Calculated properties

r2SCAN run on LaPtAsO6 in P312, no. 149, keeping the LaPtSbO6 lattice finished: theoretical E_g (direct) = 2.495 eV
mTASK run on Hf2GeSiO8 in Cmm2, no. 35 finished: theoretical E_g (direct) = 4.761 eV
GW (G0W0 from HSE06) run on NaAgF6 in R-3 finished: theoretical E_g (direct) = 6.083 eV
LDA run on CsRbCa2P2 in P4mm, no. 99 finished: theoretical E_g (direct) = 1.571 eV
HSE06 run on K4H2ClBr in P2/m, no. 10, 4 GPa finished: theoretical E_g (direct) = 5.279 eV
evGW0@r²SCAN run on AgAu2PSe4 in I222, no. 23, 1.5 GPa finished: theoretical E_g (direct) = 1.790 eV
PBE0 run on CdIn4P4S in R3m, no. 160 finished: theoretical E_g (direct) = 1.914 eV
optB88-vdW run on BiLuO3 in R3c, no. 161 finished: theoretical E_g (direct) = 3.344 eV
evGW0@r²SCAN run on magnesium metasilicate (MgSiO3) in R32, no. 155, 8 GPa finished: theoretical E_g (direct) = 9.338 eV [experiment: MgSiO3 (enstatite, Pbca) at ambient pressure: band gap 8.8 eV (300 K, normal-incidence specular reflectance)]
PBEsol run on Sc2GaAlN4 in P4mm finished: theoretical E_g (direct) = 0.233 eV
HSE06 run on Mg2HgZn3Se6 in P3m1, no. 156 finished: theoretical E_g (direct) = 1.436 eV
HSE12s run on Cs3KAg4O4 in P1 finished: theoretical E_g (direct) = 2.675 eV
Hartree-Fock run on Mg3ZnO4 in Pmm2, no. 25, +1.5% isotropic strain within the (001) plane finished: theoretical E_g (direct) = 12.89 eV
HSE06 run on Sr4SnS5 in R-3m, no. 166 finished: theoretical E_g (direct) = 2.500 eV
HSE06 run on indium tantalate (InTaO4) in C2/m, no. 12, +1.5% strain along the [010] axis, no transverse cell relaxation finished: theoretical E_g (direct) = 5.623 eV, ΔE vs. the undeformed cell = 3.111 meV per atom, σ_uniaxial (tensile > 0) = 4.591 GPa
HSE06 run on Mg2Zn3S3Se2 in R3m, no. 160, keeping the Cd2Zn3S3Se2 lattice finished: theoretical E_g (direct) = 2.553 eV
HSE06 run on BaLaAgS3 in Cmcm, no. 63, under uniaxial strain of -3% in the [001] direction finished: theoretical E_g (direct) = 2.926 eV, ΔE vs. the undeformed cell = 5.714 meV per atom, σ_uniaxial (tensile > 0) = -2.353 GPa
HSE06 run on CuAgB2S2Se2 in C2, +1.6% biaxial strain in the (010) plane finished: theoretical E_g (direct) = 2.768 eV
DSH+SOC run on Ba4Y3LuO10 in Cm, no. 8, -3% biaxial strain in (010), no Poisson relaxation finished: theoretical E_g (direct) = 5.537 eV
RS-DDH run on β-copper mercury iodide, under uniaxial strain of +1.5% in the [001] direction finished: theoretical E_g (direct) = 2.054 eV [experiment: Cu2HgI4 (I-42m): band gap 1.96 eV (film, optical measurement)]
HSE06 run on HgGa4Sb4Te in R3m, +1% uniaxial strain along [11-20] finished: theoretical E_g (direct) = 0.430 eV, ΔE vs. the undeformed cell = 0.742 meV per atom, σ_uniaxial (tensile > 0) = 0.791 GPa
HSE06 run on Bi4Se3O4 in Amm2, no. 38 finished: theoretical E_g (direct) = 1.642 eV
DD-RSH-CAM run on Cd3ZnSe4 in R3m, on the lattice of Cd3ZnS4 finished: theoretical E_g (direct) = 2.457 eV
r²SCAN0 run on Ag4Zn2Si2Se3S5 in P1, no. 1, under uniaxial strain of +4.5% in the [100] direction finished: theoretical E_g (direct) = 3.430 eV
HSE06 run on aluminium vanadate (AlVO4) in P2/c, no. 13 finished: theoretical E_g (direct) = 2.880 eV
HSE12s run on As3PSe6 in Pm, no. 6, keeping the As3PTe6 lattice finished: theoretical E_g (direct) = 0.673 eV
r²SCAN+D4+SOC run on InClBr2 in P1, no. 1 finished: theoretical E_g (direct) = 3.310 eV
vdW-DF2 run on NaSr2AgCl6 in R3, no. 146 finished: theoretical E_g (direct) = 3.320 eV
HSE06 run on rhombohedral BTO, +1% isotropic strain within the (10-10) plane finished: theoretical E_g (direct) = 4.204 eV [experiment: unstrained BaTiO3 (P4mm): smallest direct gap 3.05 eV (298 K, optical absorption)]
HSE06+D3 run on H2HgNCl in Pmma, no. 51, under uniaxial strain of -0.5% in the [010] direction finished: theoretical E_g (direct) = 3.971 eV
GW (G0W0 from r²SCAN) run on CsScTe2 in R-3m, no. 166 finished: theoretical E_g (direct) = 2.676 eV
rMGGAC run on Cs2TeCl2Br4 in I4/mmm, no. 139, keeping the Rb2TeCl2Br4 lattice finished: theoretical E_g (direct) = 2.800 eV